Calculated properties

We ran r2SCAN+U+rVV10 on Mn2(OH)F3 (space group Pm) and found that its calculated Eg^dir is 2.96 eV. We ran r2SCAN+rVV10 on Tl₄TeO₅ (space group P1̄) and found that its V/N is 18.1 Å3/atom. When HfBaRb₂Si₂O₈ (space group P3̄m1) is calculated with HSE06 hybrid DFT, the calculated Eg^dir is 6.03 eV. We ran r2SCAN+U on FeAl₃O₆ (iron aluminum oxide) (space group Pna2₁) and found that its calculated density is 4.10 g/cm³ and its formation energy with respect to competing phases is 28 meV/atom. When Cs₂CoVCl₆ (cesium cobalt vanadium chloride) (space group P3̄m1) is calculated with r2SCAN meta-GGA, the calculated density is 3.60 g/cm³, the formation energy with respect to competing phases is -27 meV/atom and the cohesive energy of the solid is 3.69 eV per atom. When Pb8BeMn8O11(BO3)7 (space group P1) is calculated with r2SCAN+U, the V/N is 12.4 Å3/atom. We ran DFT (PBE) on ScBr₃ (scandium bromide) (space group R3̄) and found that its formation enthalpy is -1.75 eV per atom. When KCuO₂ (potassium copper oxide) (space group Pmmm) is calculated with r2SCAN+rVV10, the calculated density is 4.08 g/cm³ and the cohesive energy of the solid is 3.86 eV per atom. We ran r2SCAN meta-GGA on CsRbTl₂F₄ (cesium rubidium thallium fluoride) (space group I4/mmm) and found that its V/N is 20.5 Å3/atom. We ran r2SCAN meta-GGA on cubic perovskite BeRbF₃ and found that its formation enthalpy is -2.96 eV per atom. We ran r2SCAN meta-GGA on Ni₂FeSe₄ (nickel iron selenide) (space group C2/m) and found that its site magnetic moment (max.) is 3.31 μ_B, its spontaneous magnetization is 0.16 T and its Fermi-level spin polarization magnitude is 62 %. When PtRuSiS3 (space group P21) is calculated with HSE06 hybrid DFT, the calculated Eg^dir is 1.32 eV. When Rb2LiWCl6 (space group P4/mmm) is calculated with r2SCAN+U+rVV10, the V/N is 25.8 Å3/atom. When Ba₃SbBO₃ (space group P6₃/mmc) is calculated with DFT (PBE), the calculated Eg^dir is 1.80 eV. When Cs₄Co₃FeO₈ (cesium cobalt iron oxide) (space group Cm) is calculated with r2SCAN+U, the calculated Eg^dir is 1.63 eV. When NiPtAl4 (space group P4/mmm) is calculated with r2SCAN meta-GGA, the net spin moment is 0.00 μB per atom. When RbSrBi intermetallic (space group P4/nmm) is calculated with r2SCAN meta-GGA, the formation enthalpy is -0.87 eV per atom. When CrMnLaSr₃O₈ (space group Amm2) is calculated with r2SCAN+U, the formation enthalpy is -2.97 eV per atom. When Ca₂ScFe₂Si₃ (calcium scandium iron silicide) (space group Cmcm) is calculated with r2SCAN meta-GGA, the formation enthalpy is -0.42 eV per atom. We ran r2SCAN meta-GGA on LiNb₂O₄ (lithium niobium oxide) (space group P3̄m1) and found that its V/N is 10.9 Å3/atom. When SrPdF6 (space group R-3m) is calculated with r2SCAN meta-GGA, the formation enthalpy is -2.57 eV per atom. When monoclinic CuF₂ is calculated with HSE06 hybrid DFT, the V/N is 11.8 Å3/atom. Measurements on CuF2 (P21/c) find a volume of 11.57 Å³/atom (diffraction). We ran r2SCAN meta-GGA on Mo₅FeB₂ (molybdenum iron boride) (space group I4/mcm) and found that its V/N is 12.6 Å3/atom. We ran DFT (PBE) on WHfSiO₇ (space group P6₃mc) and found that its net spin moment is 0.00 μB per atom. When Ca2YTaO6 (space group P21/c) is calculated with r2SCAN meta-GGA, the shear modulus μ is 83 GPa and the Young's modulus is 212 GPa. When LiRh₂B₂ (lithium rhodium boride) (space group Fddd) is calculated with r2SCAN meta-GGA, the net spin moment is 0.00 μB per atom. When LaMn2Al2B (space group P4/mmm) is calculated with DFT (PBE), the net spin moment is 0.00 μB per atom. When Na₅GaS₄ (sodium gallium sulfide) (space group P4̄2₁c) is calculated with r2SCAN meta-GGA, the calculated band gap Eg is 3.08 eV. We ran r2SCAN+rVV10 on BaZnSn (space group P63/mmc) and found that its bulk modulus B0 is 42 GPa. We ran r2SCAN+D3 on TiNF (space group Pmmn) and found that its calculated band gap Eg is 0.93 eV. When CdLiPO₄ (space group Pna2₁) is calculated with r2SCAN meta-GGA, the V/N is 11.6 Å3/atom. Experiment gives it a volume of 11.54 Å³/atom (diffraction). We ran r2SCAN meta-GGA on LiCoN (space group Pnma) and found that its site magnetic moment (max.) is 1.93 μ_B, its spontaneous magnetization is 0.00 T, its Fermi-level spin polarization magnitude is 0.0 % and its FM stabilisation energy against the most favourable competing order is -129 meV per magnetic atom.